First-principles data

formula & symmetry & method & volume per atom [A^3/atom] & expt. \\
\hline
lead diselenide (PbSe2) & Pa-3, #205 & GGA-PBEsol & 30.4 & - \\
Rh4Pd3PtO8 & R-3m, #166 & GGA-PBEsol & 11.8 & - \\
Ga4Fe4N & I4/mmm & SevenNet-0 (machine-learned potential) & 12.4 & - \\
Ti3Ag3S8 & R-3m, #166 & r2SCAN meta-GGA & 20.1 & - \\
FeCo2Pd3 & Cm, #8 & GGA-PBEsol & 12.9 & - \\
chalcopyrite silver indium telluride & - & GGA-PBEsol & 33.0 & volume = 33.02 Å³/atom (diffraction) \\
NaAlSnPbO6 & R3, #146 & HSE06 hybrid DFT & 11.7 & - \\
Sc4FeCoSi2Ge2 & Cm, #8 & HSE12s & 16.3 & - \\
Ti3Co2IrRh3Al3 & Imm2, #44 & r2SCAN meta-GGA & 13.5 & - \\
Mn2Fe4Ni & R-3m, #166 & GGA-PBEsol & 10.1 & - \\
BaAlSiH & P3m1, #156 & r2SCAN meta-GGA & 21.2 & - \\
Hf3Ir5 & Pbam, #55 & GGA-PBEsol & 16.1 & - \\
IrCo5 & P-62m, #189 & r2SCAN meta-GGA & 11.4 & - \\
ordered Sn0.6Si0.3Ge0.1 & R3m, #160 & PET-OMAD-S (machine-learned potential) & 28.7 & - \\
AuCu4Mg2Zn2 & Imm2, #44 & SevenNet-l3i5 (machine-learned potential) & 14.5 & - \\
Sc3BiC & R-3m & HSEsol & 18.4 & - \\